formula; symmetry; case; method; remark; cell volume per atom [Å³/atom]; observed
Al2NbO8Ta; No. 30; +1.5% biaxial strain in the (100) plane; r2SCAN meta-GGA; -; 10.2; -
Al3CoNi2; No. 12; -; DFT (PBEsol); -; 11.6; -
Ba2O6SnTi; No. 123; -0.5% biaxial strain in the (001) plane; PET-OMat-S (machine-learned potential); -; 13.8; -
CoMn; No. 187; -; DFT (PBEsol); -; 10.0; -
ordered InP0.5As0.5; No. 156; -; r²SCAN+D3(BJ); -; 26.6; -
cubic CaMoO3; -; at 6 GPa; DFT (PBEsol); -; 11.7; CaMoO3 (Pnma) at ambient pressure: volume 11.84 Å³/atom (diffraction)
ordered TiS1.75Te0.25; No. 6; +2% biaxial strain in the (001) plane; PBE+D3(BJ); -; 19.8; -
InGa3Se4; P3m1; -2.4% uniaxial strain along [11-20]; PBE+D3(BJ); -; 25.2; -
MoS5Se3W3; No. 8; -; GFN1-xTB (tight binding); -; 17.8; -
Al2KNaTe4; No. 97; -3% uniaxial strain along [001]; vdW-DF-cx; -; 29.9; -
Sr2Mn2O5; Pbam; +1.5% biaxial strain in the (010) plane; MACE-MPA-0 (machine-learned potential); not the ground state; 13.5; unstrained Sr2Mn2O5 (Pbam): volume 12.58 Å³/atom (diffraction)
bcc lithium metal; -; -; r²SCAN+D3(BJ); -; 20.2; volume 21.61 Å³/atom (293 K, diffraction)